Calculated properties

crystal  symmetry  system  method  remark  result  experiment
YHOSe  P2$_1$/m, #11  -  LDA  -  V/N 16 Å³/atom  -
orthorhombic TiPd martensite  -  +2.25% shear deformation between [001] and [100]  GGA-PBEsol  -  theoretical electronic band gap 0.0 eV  -
MoAlB$_4$  P6/mmm, #191  -  HSE  without LO-TO splitting  top zone-centre optical mode 889 1/cm  -
CoRh3Si8  Pm-3m  -  MS-B86bl  doubtful  energy of mixing ΔE$_{mix}$ (reference states: CoSi$_2$ and RhSi$_2$, both in space group Fm$\bar{3}$m) -2.557 meV/atom  -
LaZnPO  R-3m  -  r²SCAN  -  lattice parameter along the a axis 4.029 Å; c-axis length 31.55 Å; ρ 5.643 g cm⁻³; mean NN distance 2.420 Å  -
HfRh$_2$Zn  Fm$\bar{3}$m, #225  in the unit cell of HfAu$_2$Zn  r²SCAN  -  e-ph coupling constant 0.170; electronic MFP λ$_e$ (T = 300 K) 15.32 nm  -
Ba$_2$SrNBi  P4/mmm, #123  -  HSE  doubtful: the gap is so narrow that the bands may be inverted  hole effective mass m$_h$* harmonically averaged over directions 0.238 m₀  -
ZnBe$_4$Se$_2$Te$_3$  I$\bar{4}$m2, #119  -  GGA-PBEsol  -  hole effective mass m$_h$* harmonically averaged over directions 0.310 m₀; polycrystalline shear modulus in the Voigt-Reuss-Hill approximation 39.07 GPa; Young's modulus E in the Hill approximation 97.46 GPa; elastic stiffness c11 123.5 GPa; elastic stiffness c12 23.53 GPa  -
TiPdPtAu  I$\bar{4}$m2, #119  -  SevenNet-0 (machine-learned potential)  -  wavenumber of the lowest-lying optical phonon at the Brillouin zone centre (negative if imaginary) 86.48 1/cm  -
ordered Hf$_{0.5}$Zr$_{0.5}$Br$_4$  P2, #3  -  r2SCAN+rVV10  -  theoretical electronic band gap 3.3 eV  -
Ba$_2$Ca$_2$As$_2$O  I4/mmm, #139  -  WC  without LO-TO splitting  top zone-centre optical mode 340 1/cm  -
ZnPt2Si2  C2/m  -  PET-OMAD-S (machine-learned potential)  without LO-TO splitting  top zone-centre optical mode 442 1/cm  -
TiRu$_2$IrAl$_2$  Cmmm, #65  -  r²SCAN  -  ρ 10.02 g cm⁻³; mean NN distance 2.589 Å; lattice parameter along the a axis 4.293 Å; cell parameter along the b axis 12.64 Å; c-axis length 3.030 Å; average Ir-site bond length (8 nearest neighbors) 2.618 Å  -
Ta3V3N4  P4mm  -  PET-OMat-S (machine-learned potential)  without LO-TO splitting  top zone-centre optical mode 661 1/cm  -
Bi$_3$InO  Pm$\bar{3}$m, #221  -  HSE  -  average DOS within approximately ±0.2 eV of the Fermi level 0.636 states/eV per atom  -
V$_2$AlC MAX phase  P6$_3$/mmc, #194  under uniaxial strain of -1% in the [11$\bar{2}$0] direction  HSE  -  wavenumber of the lowest-lying optical phonon at the Brillouin zone centre (negative if imaginary) 114.9 1/cm  -
TiAl$_3$  Pmmm, #47  -  optB88-vdW  doubtful  mean magnitude of the group velocity on the Fermi surface 3.872 10⁵ m/s  -
Pb3SnS3Se  R3m  -  GGA-PBEsol  -  elastic stiffness c44 49.94 GPa; VRH Poisson's ratio 0.265; v$_L$ (polycrystal) 3.688 km/s; polycrystalline shear wave velocity 2.086 km/s; Θ$_D$ (elastic) 233.8 K  -
IrSnS  P2$_1$/c, #14  -  GGA-PBEsol  -  polycrystalline shear modulus in the Voigt-Reuss-Hill approximation 86.25 GPa; Young's modulus E in the Hill approximation 216.8 GPa; VRH Poisson's ratio 0.257; v$_L$ (polycrystal) 5.074 km/s; polycrystalline shear wave velocity 2.902 km/s  -
CaY$_3$Pt$_4$Mg$_2$  C2, #5  -  HSE  -  V/N 22 Å³/atom  -
MnRe$_3$Ga$_4$Si$_4$  I4mm, #107  under uniaxial strain of -1.5% in the [110] direction  HSE  -  theoretical electronic band gap 0.7 eV  -
ScNbP$_2$  R3m, #160  -  MACE-MPA-0 (machine-learned potential)  -  polycrystalline shear modulus in the Voigt-Reuss-Hill approximation 75.57 GPa; Young's modulus E in the Hill approximation 182.6 GPa; elastic stiffness c11 182.9 GPa; elastic stiffness c12 28.36 GPa; elastic stiffness c13 79.97 GPa; elastic stiffness c33 220.7 GPa  -
LaInSe$_2$  P2$_1$/m, #11  -  GGA-PBEsol  -  electron effective mass 0.47 m₀  -
RhIn2  Fm-3m  -  r²SCAN  -  V/N 21 Å³/atom  -
TiV  Cmmm, #65  in the unit cell of TiNb  HSE  -  magnetization M 1.5 μB/atom  -
CdHg$_2$MgTe$_4$  I$\bar{4}$, #82  -  MACE-MPA-0 (machine-learned potential)  -  elastic stiffness c44 19.24 GPa; VRH Poisson's ratio 0.330; v$_L$ (polycrystal) 2.971 km/s; polycrystalline shear wave velocity 1.495 km/s; Θ$_D$ (elastic) 150.7 K  -
ordered Mo$_{0.5}$W$_{0.5}$Se$_3$  P4/n, #85  -  DD-r2SCANH  -  theoretical electronic band gap 1.3 eV  -
Ti$_2$Pt$_2$InSb  I$\bar{4}$2d, #122  -  r²SCAN  -  ΔH$_f$ -0.9 eV per atom  -
LiAgGa$_2$Te$_4$  I$\bar{4}$, #82  under uniaxial strain of +3.6% in the [110] direction  HSE  -  V/N 31 Å³/atom  -
MoP  P$\bar{6}$m2, #187  -  optB88-vdW  -  V/N 15 Å³/atom  volume 14.35 Å³/atom (diffraction)
NbMoSSe3  P3m1  -  LDA  -  average DOS within approximately ±0.2 eV of the Fermi level 0.470 states/eV per atom  -
SnPtS4  P-3m1  +4.5% uniaxial strain along [1-100]  PET-OMat-S+D3(BJ) (machine-learned potential)  -  strain energy 15.87 meV/atom; σ (uniaxial, tension positive) 5.770 GPa  -